| Compound | Symmetry | Functional | E_f [eV/atom] | expt. |
|---|---|---|---|---|
| CsCdF3 | P63/mmc | r²SCAN | -2.63 | - |
| Rh6Bi2As3 | #187 | GGA-PBE | -0.30 | - |
| RaAgAu | #109 | r²SCAN | -0.51 | - |
| Bi2MgI2 | #166 | rev-vdW-DF2 | -0.58 | - |
| Li3B7O12 | #2 | r²SCAN | -2.59 | - |
| KNbO2 | #194 | rev-vdW-DF2 | -2.29 | - |
| ordered KTe0.5Se1.5 | #62 | r²SCAN+rVV10 | -0.77 | - |
| NaLi5Sb2 | R-3m | r²SCAN | -0.71 | - |
| Sm2OSeF2 | P63/m | r²SCAN | -3.73 | - |
| antimony trichloride (SbCl3) | #194 | r²SCAN+D4 | -0.90 | SbCl3 (Pnma): formation enthalpy = -380 kJ/mol |
| TcIrSi2 | #225 | r²SCAN | -0.57 | - |
| CaIrInH6 | #216 | r²SCAN | -0.30 | - |
| ordered TlBr0.5Cl0.5 | #166 | r²SCAN+rVV10 | -1.05 | - |
| LiPdSn4 | I4/mcm | r²SCAN | -0.24 | - |
| Mg2TiS4 | #65 | r²SCAN | -1.57 | - |
| LiTlO2 | #166 | r²SCAN | -1.23 | - |